Compound	Space group	System	observed	Theory	Result
tetragonal ordered Ta₂Se₀.₅S₀.₅	P4mm	-	-	r2SCAN+rVV10	ρ_calc 12.93 g/cm^3; energy relative to competing phases 30 meV/atom; atomisation energy per atom 7.14 eV per atom; D(EF) 0.59 per eV per atom
orthorhombic Mg₂ZnSeS₂	Cmc2₁	-	-	phonons at Γ and the response to a field (r2SCAN+rVV10)	AMSET input static dielectric constant ε0 7.1; effective energy of the polar optical phonons 45 meV
rhombohedral Bi₃SbTe₆	R3̄m	-	-	r2SCAN+rVV10	incompressibility 30 GPa
1T-SnS₂	-	-	-	r2SCAN+rVV10, averaged at 300 K	average hole effective mass 1.16 m0
defect chalcopyrite MnGa₂S₄	-	start: r²SCAN	-	spin-polarised G₀W₀@r2SCAN	energy of the lowest unoccupied d state above the CBM (G0W0 from r2SCAN) 0.14 eV
rhombohedral La₃O₃Se	R3̄	-	-	r2SCAN+rVV10	calculated bandgap energy 0.27 eV
La2InGa2	Cmmm	-	-	DFT (r2SCAN)	relative spread of the superconducting gap over the Fermi surface (r2SCAN, with any SOC correction) 43 %; r2SCAN London penetration depth λL in the clean limit, including any SOC correction 82 nm; ξ0 (clean limit, r2SCAN + any SOC correction) 332 nm; λ × mean-squared phonon energy 70.5 meV²; logarithmic moment ω_log of the Eliashberg spectral function at the r2SCAN level, after any spin-orbit correction 9.3 meV
tetragonal YCu₂Sn₂ (1 1 3)	P4/nmm	-	-	DFT (r2SCAN)	surface energy σ 0.95 J/m2
rhombohedral LiLaSe₂	R3̄m	-	-	DFT (r2SCAN)	magnetization M 0.00 μB per atom
ThOSe	P4/nmm	-	-	DFT (r2SCAN)	optical dielectric constant calculated with r2SCAN 7.63
alpha-SrAl₂O₄	-	-	-	Boltzmann equation in the hybrid HSE06	relative weight of the Wigner coherence term in κ_lat at room temperature (BTE with the HSE06 hybrid functional) 22.59 %; lattice thermal conductivity anisotropy ratio κ_max/κ_min at room temperature (BTE, HSE06) 1.19; HSE06 Boltzmann-transport lattice thermal conductivity κl along the poorest-conducting direction at room temperature 2.33 W/(m·K); mean frequency-normalised phonon linewidth at room temperature from HSE06 Boltzmann transport 2.38 %; directionally averaged HSE06 κL at room temperature 2.6 W/(m·K)
triclinic Fe₃₂O₃₅	P1	-	-	r2SCAN+U	ΔEf -1.46 eV per atom
Ti4Rh3	R-3	-	-	DFT (r2SCAN)	shear modulus G 36 GPa; Young's modulus E 102 GPa
tetragonal NaAlTe₂	I4/mcm	-	-	hybrid DFT (HSE06)	magnetization M 0.00 μB per atom
hexagonal LiSnP	P6₃mc	-	-	r2SCAN+rVV10	magnetization M 0.00 μB per atom
orthorhombic VIr	-	-	-	DFT-PBEsol	incompressibility 301 GPa
tetragonal Ca₃SnTe₄ (1 1 1)	P4/mmm	-	-	r2SCAN+rVV10	surface energy σ 0.49 J/m2
monoclinic BaCu₈Mg₂V₆O₂₆	Pm	-	-	r2SCAN+U	ΔEf -1.93 eV per atom
orthorhombic LaMg₅Ir₂	Immm	-	-	DFT (r2SCAN)	volume per atom 21.2 Å3/atom
orthorhombic Ni₃Sn	Pmmn	-	-	DFT (r2SCAN)	λ⟨ω²⟩ (r2SCAN) 57 meV²; electron-phonon-coupling-weighted log-average phonon energy 17.8 meV
Cu3Au-type TiPt₃	-	-	-	G₀W₀@r2SCAN	excited-electron lifetime at 2 eV from one-shot GW 2.39 fs; electron λ_inel (2 eV, G₀W₀) 1.3 nm; electron λ_inel (5 eV, G₀W₀) 1.3 nm; G0W0 hole lifetime at 2 eV 10.2 fs; G0W0 hole inelastic mean free path at 2 eV 4.6 nm
monoclinic AgCd₂InS₄	Cm	-	-	hybrid DFT (HSE06)	calculated direct gap Eg^dir 1.23 eV
tetragonal Fe₂CoAl	P4/nmm	-	-	DFT-PBEsol	phonon-limited resistivity along the most conductive direction at room temperature 10.01 μΩ·cm; average phonon-limited current spin polarization 76 %; magnitude of the average transport spin polarization (electron–phonon scattering only) 76 %; largest phonon-limited transport spin polarisation along any direction 84 %
ZnAs	Pbca	-	thermal conductivity 2 W/(m K) (295 K, total conductivity measured at 2-400 K)	DFT (r2SCAN)	lattice thermal conductivity κa at room temperature from r2SCAN BTE calculations 2.86 W/(m·K); κL along b at room temperature (r2SCAN, phonon BTE) 3.54 W/(m·K); κL along c at room temperature (r2SCAN-BTE) 3.47 W/(m·K); phonon mean free path at 50% cumulative lattice thermal conductivity at room temperature (BTE, r2SCAN) 84.5 nm; average lattice thermal conductivity κL at room temperature without isotope scattering (Boltzmann transport equation, r2SCAN) 3.31 W/(m·K); τ_4ph⁻¹/τ_tot⁻¹ for heat-carrying modes (r2SCAN-BTE, T = 300 K) 8.6 %